monoclinic SrMoF6 in C2/m; PBEsol; ΔHf -2.98 eV/atom
Na6GeSO8 in I41/amd; MACE-MPA-0 (machine-learned potential); elastic stiffness c44 22.20 GPa; Hill-averaged Poisson ratio 0.308; polycrystalline longitudinal elastic wave velocity vl 5.258 km/s; polycrystalline shear wave velocity 2.770 km/s; Debye temperature (elastic) 371.1 K
trigonal W2AgTe4 in P3m1; HSE06; DOS within ~0.2 eV of EF 0.165 states/eV per atom
D019 Fe3Ga in P63/mmc; GAM; DOS within ~0.2 eV of EF 1.000 states/eV per atom; spin polarisation in the vicinity of the Fermi level -62.36 %; maximum atom-resolved spin moment 2.659 μB; vs expt.: Fe3Ga (Fm-3m): ordered moment 2.5 μB (for Fe)
Ta3IrNi3Si5 in R3m; MACE-MPA-0 (machine-learned potential); elastic stiffness c44 24.93 GPa; Hill-averaged Poisson ratio 0.416; polycrystalline longitudinal elastic wave velocity vl 4.728 km/s; polycrystalline shear wave velocity 1.796 km/s; Debye temperature (elastic) 243.6 K
orthorhombic LaSc3O6 in Imm2, +1% (010) biaxial strain; PBEsol; mean atomic volume 12.5 Å³/atom
hexagonal TiMoInC in P63mc; PBEsol (remark: without LO-TO splitting); highest optical phonon frequency at Γ 678 cm⁻¹
orthorhombic NbWAl2Rh2 in Imm2; HSEsol; DOS within ~0.2 eV of EF 0.641 states/eV per atom
tetragonal NbW2Al in P4/mmm, ordered P4/mmm structure with 33% unlike-atom pairs; HSE12s; DOS within ~0.4 eV of EF 0.532 states/eV per atom
orthorhombic In4GaB2P7 in Imm2; r2SCAN; mean atomic volume 20.3 Å³/atom
monoclinic C5FeO5 in C2/c, under an applied pressure of 1 GPa; HSE06+D3; theoretical direct gap Eg,dir 4.867 eV
monoclinic MgSnAs2 in Cm; HSE06; theoretical bandgap 0.00 eV
SrAg2SnS3Se in P21; r2SCAN; ΔHf -0.86 eV/atom
tetragonal Al2SSe2 in I41md; PBE0; theoretical direct gap Eg,dir 4.286 eV
hexagonal ZrRuSi in P-62m; vdW-DF-C09; DOS within ~0.2 eV of EF 0.456 states/eV per atom
ScMnFe2C in P4/mmm; PBEsol+SOC; net spin moment 0.73 μB per atom